First-principles data

Ir10CoNi (I4/mmm) was studied in LAK, where its density of states within about 0.4 eV of the Fermi level equals 0.858 states/eV per atom, its spin polarisation near the Fermi level equals 1.76 % and its largest spin moment on one atom equals 2.264 μB.
Experiment gives unstrained CdP2 (P43212) a refractive index of 3.422 (single crystal, at 632.8 nm, in the basal plane, 293 K). Experiment gives unstrained CdP2 (tetragonal) an electronic permittivity of 7.7 (single crystal, along c, 300 K, infrared reflectivity oscillator fit). Within HLE16, CdP2 (Pna21) (ε = -1.5% along [010], all other strain components zero) is found to have a mean electronic relative permittivity of 7.160 and a long-wavelength refractive index (mean over directions) of 2.676.
Within DFT (LDA), AlB2-type VB2 (P6/mmm) (remark: without LO-TO splitting) is found to have a highest zone-center phonon of 959 cm-1.
Within PET-OMat-S (machine-learned potential), AlHfBi (P4/nmm) is found to have a formation energy of -0.08 eV/atom.
LiSnSb (P3m1) was studied in r²SCAN+rVV10, where its density of states within about 0.2 eV of the Fermi level equals 0.139 states/eV per atom.
Within r²SCAN+D3(BJ)-ATM, MgZnTe2 (Pmc21) is found to have a static dielectric constant of 8.6.
Ta2WMo (P4mm) was studied in TM, where its density of states within about 0.2 eV of the Fermi level equals 0.615 states/eV per atom and its mean Fermi velocity equals 6.936 10⁵ m/s.
TiIrGeSi (Cmmm) was studied in DFT-PBEsol, where its lowest optical phonon at the zone centre (negative if imaginary) equals 46.08 cm⁻¹.
Within DFT-r2SCAN, MnFe2Co3 (P4/mmm) (+2.4% biaxial strain parallel to (110)) is found to have a density of states within about 0.2 eV of the Fermi level of 0.238 states/eV per atom, a spin polarisation near the Fermi level of 21.30 %, a largest spin moment on one atom of 3.448 μB, an energy relative to the unstrained cell of 16.55 meV/atom and a mean in-plane stress, positive in tension of 8.987 GPa.
Within DFT-HSE06, Ba2PbS3 (P-3m1) is found to have a theoretical smallest direct gap of 2.811 eV.
Within OFR2, SrAu2As2 (I4/mmm) is found to have a volume of 21.7 Å³/atom.
Pb5Se4Te (I4/mmm) was studied in DFT (LDA), where its volume equals 28.1 Å³/atom.
MgPb2Se3 (P-3m1) (+1.2% biaxial strain parallel to (0001)) was studied in DFT-PBEsol, where its lowest optical phonon at the zone centre (negative if imaginary) equals 50.26 cm⁻¹, its mean lattice thermal conductivity at 300 K equals 1.075 W/(m K), its lattice thermal conductivity across the c axis at 300 K equals 0.995 W/(m K), its lattice thermal conductivity along the c axis at 300 K equals 1.236 W/(m K) and its mean lattice thermal conductivity at 300 K with a single isotope of each element equals 1.078 W/(m K).
KInP2S6 (Imm2) was studied in DFT-PBEsol, where its theoretical band gap equals 1.19 eV.
LaTaN2O (Pmc21) was studied in DFT-PBEsol, where its shear modulus (Hill average) equals 100.5 GPa, its Young's modulus (Hill average) equals 255.4 GPa, its Poisson's ratio (Hill average) equals 0.270, its longitudinal speed of sound in a polycrystal equals 5.881 km/s and its transverse speed of sound in a polycrystal equals 3.299 km/s.
HfZrV2Ge2 (P4mm) was studied in AM05 (remark: doubtful: it includes the strain energy of another functional's geometry), where its energy of mixing from HfVGe and ZrVGe in the P4/nmm structure equals 0.740 meV/atom.
Within DFT-PBEsol, ScZrSn (I4mm) is found to have a formation energy of -0.45 eV/atom.
stannite Cu2ZnGeS4 (I-42m) (ε = +2.4% along [001], all other strain components zero) was studied in DFT-r2SCAN (remark: without LO-TO splitting), where its highest zone-center phonon equals 361 cm-1.
scheelite ZrGeO4 (-0.8% biaxial strain parallel to (100)) was studied in DFT-HSE06, where its lowest optical phonon at the zone centre (negative if imaginary) equals 171.9 cm⁻¹.
Hf2Nb2N3 (I4/mmm) was studied in DFT-PBEsol (remark: without LO-TO splitting), where its highest zone-center phonon equals 639 cm-1.
As measured, Nb3Au2 (I4/mmm) has a volume of 17.34 Å³/atom (diffraction). Within DFT-HSE06, Nb3Au2 (I4/mmm) is found to have a volume of 17.5 Å³/atom.
KMgAsCl6 (P312) was studied in DFT-HSE06, where its theoretical smallest direct gap equals 4.512 eV.
Within DFT-HSE06, IrCu2 (P-3m1) is found to have a bulk modulus of 205 GPa.
Al3InPAsSb2 (Cm) was studied in DFT-PBEsol, where its bulk modulus equals 59 GPa.